First-principles data

WC run on NaAgCl2 in R3m (remark: without LO-TO splitting) finished: highest-frequency Γ mode without LO–TO splitting = 219 1/cm
DFT (PBE) run on SrHfSb2Se2 in P4mm (remark: without LO-TO splitting) finished: highest-frequency Γ mode without LO–TO splitting = 176 1/cm
PET-OMat-S (machine-learned potential) run on CeCo2Ga2 in I4/mmm (remark: without LO-TO splitting) finished: highest-frequency Γ mode without LO–TO splitting = 277 1/cm
DFT (PBE) run on CdZnSSe in P3m1 (remark: without LO-TO splitting) finished: highest-frequency Γ mode without LO–TO splitting = 281 1/cm
MACE-MPA-0 (machine-learned potential) run on Sc2LaAlO6 in R3 (remark: without LO-TO splitting) finished: highest-frequency Γ mode without LO–TO splitting = 653 1/cm
PET-OMat-S (machine-learned potential) run on Zn3HgS2Se2 in Pmm2 (remark: without LO-TO splitting) finished: highest-frequency Γ mode without LO–TO splitting = 297 1/cm
DFT (PBE) run on Li3N in P6/mmm, +1% biaxial strain in the (0001) plane (remark: without LO-TO splitting) finished: highest-frequency Γ mode without LO–TO splitting = 671 1/cm
optB88-vdW run on CaSnO2 in P4mm (remark: without LO-TO splitting) finished: highest-frequency Γ mode without LO–TO splitting = 431 1/cm
PET-OMAD-S (machine-learned potential) run on Rb3Y2P3 in R-3m (remark: without LO-TO splitting) finished: highest-frequency Γ mode without LO–TO splitting = 385 1/cm
Stillinger-Weber (force field) run on Cd2SSe in R3m, +1.5% biaxial strain in the (0001) plane (remark: without LO-TO splitting) finished: highest-frequency Γ mode without LO–TO splitting = 356 1/cm
SevenNet-0 (machine-learned potential) run on La2ScAlO6 in P4/mmm (remark: without LO-TO splitting) finished: highest-frequency Γ mode without LO–TO splitting = 726 1/cm
PET-OMat-S (machine-learned potential) run on ordered Sn0.125Si0.875 in R3, under 3 GPa pressure (remark: without LO-TO splitting) finished: highest-frequency Γ mode without LO–TO splitting = 482 1/cm
PBE+D4 run on ZnIn2S4, two-dimensional (2D) nanosheet, under an in-plane biaxial strain of +2.4% (remark: without LO-TO splitting) finished: highest-frequency Γ mode without LO–TO splitting = 363 1/cm
DFT (PBE) run on alpha-Zr, uniaxial [0001] strain of +1%, laterally clamped (remark: without LO-TO splitting) finished: highest-frequency Γ mode without LO–TO splitting = 140 1/cm
SevenNet-l3i5+D3(BJ) (machine-learned potential) run on CdZnSeTe in Pmm2, -0.8% biaxial strain in the (100) plane (remark: without LO-TO splitting) finished: highest-frequency Γ mode without LO–TO splitting = 196 1/cm
MACE-MPA-0 (machine-learned potential) run on LiCrNbO4 in Imma (remark: doubtful: it relaxed to a cell whose proportions differ from the given one's by over 8%; without LO-TO splitting) finished: highest-frequency Γ mode without LO–TO splitting = 545 1/cm
DFT (PBE) run on Ti3AlSi in Pm-3m (remark: without LO-TO splitting) finished: highest-frequency Γ mode without LO–TO splitting = 602 1/cm
DFT (PBEsol) run on Ni4TiGeO8 in F-43m (remark: not the ground state; without LO-TO splitting) finished: highest-frequency Γ mode without LO–TO splitting = 712 1/cm
GFN1-xTB (tight binding) run on Ge5Si in Imm2, uniaxial [100] strain of -3%, laterally clamped (remark: without LO-TO splitting) finished: highest-frequency Γ mode without LO–TO splitting = 339 1/cm
PET-OMat-S+D3(BJ) (machine-learned potential) run on ordered GaSe0.25S0.75 in P3m1, +1.5% (0001) biaxial strain (remark: without LO-TO splitting) finished: highest-frequency Γ mode without LO–TO splitting = 336 1/cm
MACE-MPA-0 (machine-learned potential) run on Na4ReN2S in P4/mmm (remark: without LO-TO splitting) finished: highest-frequency Γ mode without LO–TO splitting = 528 1/cm
GFN1-xTB (tight binding) run on ordered Sn0.5Ge0.5 in Pmma, +1.5% shear deformation between [100] and [010] (remark: without LO-TO splitting) finished: highest-frequency Γ mode without LO–TO splitting = 227 1/cm
PET-OMAD-S (machine-learned potential) run on ordered Ta0.625Nb0.375C in R3m (remark: without LO-TO splitting) finished: highest-frequency Γ mode without LO–TO splitting = 691 1/cm
DFT (PBE) run on beta-tin Si in I4_1/amd (remark: without LO-TO splitting) finished: highest-frequency Γ mode without LO–TO splitting = 318 1/cm; vs lab value: Si (diamond cubic, Fd-3m): highest zone-centre phonon 520 cm⁻¹ (single crystal, micro-Raman)
SevenNet-0 (machine-learned potential) run on Ga-I (remark: doubtful: it relaxed to a cell whose proportions differ from the given one's by over 8%; without LO-TO splitting) finished: highest-frequency Γ mode without LO–TO splitting = 183 1/cm; vs lab value: highest zone-centre phonon 246 cm⁻¹ (Raman scattering)
DFT (PBEsol) run on InP (remark: without LO-TO splitting) finished: highest-frequency Γ mode without LO–TO splitting = 296 1/cm; vs lab value: highest zone-centre phonon 306.9 cm⁻¹ (zinc blende (B3), confocal micro-Raman)
WC run on 2H-SiC in P63mc, -0.5% uniaxial strain along [0001] (remark: without LO-TO splitting) finished: highest-frequency Γ mode without LO–TO splitting = 832 1/cm; vs lab value: unstrained SiC (3-layer polytype, F-43m): highest zone-centre phonon 795 cm⁻¹ (Raman)
DFT (PBEsol) run on WGeSi in I4mm (remark: without LO-TO splitting) finished: highest-frequency Γ mode without LO–TO splitting = 369 1/cm
PET-OMat-S (machine-learned potential) run on ordered CsGeBr1.5I1.5 in Pmmm (remark: without LO-TO splitting) finished: highest-frequency Γ mode without LO–TO splitting = 126 1/cm
PET-MAD-S 1.6 (machine-learned potential) run on ordered AlP0.25As0.75 in R3m (remark: without LO-TO splitting) finished: highest-frequency Γ mode without LO–TO splitting = 440 1/cm
DFT (LDA) run on Cd3Al in P4/mmm (remark: without LO-TO splitting) finished: highest-frequency Γ mode without LO–TO splitting = 203 1/cm
DFT (PBE) run on YTaO4 in P-4m2, on the lattice of InTaO4 (remark: without LO-TO splitting) finished: highest-frequency Γ mode without LO–TO splitting = 653 1/cm; vs lab value: unstrained YTaO4 (C2/c): highest zone-centre phonon 825 cm⁻¹ (powder, Raman at room temperature)